At the DFT (LDA) level, strontium cadmium iodide (Sr2CdI6) in No. 162 (at 4.5 GPa) shows an average volume per atom of 33 A^3/atom. According to DFT-HSE06, LaLuV2O8 in I-4m2 has an average volume per atom of 14 A^3/atom. At the DFT (LDA) level, V2CGe MAX phase (at 6 GPa) shows an average volume per atom of 11 A^3/atom. According to DFT-PBEsol, rock-salt MgO has an average volume per atom of 9 A^3/atom. Measurements on MgO (Fm-3m) find a volume of 9.34 Å³/atom (diffraction). According to DFT-HSE06, Pb2GeSe2Te in P3m1 has an average volume per atom of 29 A^3/atom. At the DFT-HSE06 level, lanthanum rhodium arsenide (LaRhAs) in No. 109 shows an average volume per atom of 22 A^3/atom. Experiment gives it a volume of 21.84 Å³/atom (diffraction). According to MACE-MPA-0 (machine-learned potential), niobium indium oxide (NbInO2) in No. 166 has an average volume per atom of 15 A^3/atom. At the DFT-HSE06 level, sodium scandium bismuth sulfide (Na2ScBiS4) in No. 10 shows an average volume per atom of 22 A^3/atom. According to DFT-HSE06, Cs3O4F in I4/mmm has an average volume per atom of 25 A^3/atom. At the SG4 level, Nb6TaZn intermetallic in No. 139 shows an average volume per atom of 17 A^3/atom. According to HISS, ilmenite-type ZnTiO3 in No. 148 has an average volume per atom of 10 A^3/atom. According to DFT-PBEsol, MnP-type NiSi in No. 62 (biaxial ε∥ = -1%, (100) plane) has an average volume per atom of 12 A^3/atom. In experiments on unstrained NiSi (Pnma), the volume is 12.15 Å³/atom (diffraction).